Simulation summary

We ran r2SCAN on Zn3HfO5 (Pca21) and found that its heat of formation is -2.32 eV per atom. We ran r2SCAN+rVV10 on FeScGeSe5 (P-1, #2) and found that its heat of formation is -0.78 eV per atom. When SrCaHf2Ta4O12 (Pmmm, #47) is calculated with r2SCANh, the heat of formation is -3.19 eV per atom. When AgVNO5 (C2, #5) is calculated with r2SCAN+U+rVV10, the heat of formation is -1.17 eV per atom. When YTiO3 (Cc, #9) is calculated with r2SCAN+U, the heat of formation is -3.55 eV per atom. We ran r2SCAN+rVV10 on AuZn2In (Pmmn) and found that its heat of formation is -0.14 eV per atom. We ran r2SCAN+rVV10 on P4O6 (I-4) and found that its heat of formation is -1.61 eV per atom. As measured, P4O6 (P21/m) has a formation enthalpy of -1600 kJ/mol (bomb combustion calorimetry). When K2FeCrV2O9 (P21/m) is calculated with r2SCAN, the heat of formation is -2.33 eV per atom. When NiSbO(PO4) (P21/c) is calculated with r2SCAN+U+rVV10, the heat of formation is -1.90 eV per atom. When ZrNbMoS5 (P3, #143) is calculated with r2SCAN+rVV10, the heat of formation is -1.33 eV per atom. When LaMn3AlN4 (P21/c) is calculated with r2SCAN, the heat of formation is -0.87 eV per atom. When TaWMn4Al4Si8 (Cmmm, #65) is calculated with r2SCAN, the heat of formation is -0.27 eV per atom. We ran r2SCAN+rVV10 on Mo5NiP2 (P1, #1) (without spin polarization) and found that its heat of formation is -0.34 eV per atom. When Ti3NbGe2 (Amm2, #38) is calculated with r2SCAN, the heat of formation is -0.66 eV per atom. When Y3GeTaCl5 (P21/m, #11) is calculated with r2SCAN+rVV10, the heat of formation is -1.92 eV per atom. We ran r2SCAN+rVV10 on B2O2S (P21/m, #11) and found that its heat of formation is -1.84 eV per atom. When Mn3P2 (P42/mcm, #132) is calculated with r2SCAN+rVV10, the heat of formation is -0.52 eV per atom. We ran r2SCAN+rVV10 on BeSi2O5 (Aem2) and found that its heat of formation is -3.02 eV per atom. We ran r2SCAN on Be3WO6 (R3) and found that its heat of formation is -2.52 eV per atom. When Sr8ScAl3Ru4O24 (Pm-3m, #221) is calculated with r2SCAN, the heat of formation is -2.64 eV per atom. We ran r2SCAN+U on MgMn2MoO6 (Pna21) and found that its heat of formation is -2.20 eV per atom. We ran r2SCAN+U on Mn2FeF6 (P42/mnm) and found that its heat of formation is -2.81 eV per atom. We ran r2SCAN+U on layered LiCrO2 and found that its heat of formation is -2.41 eV per atom. When Sr3Ni2H9 (P-3m1, #164) is calculated with r2SCAN, the heat of formation is -0.51 eV per atom.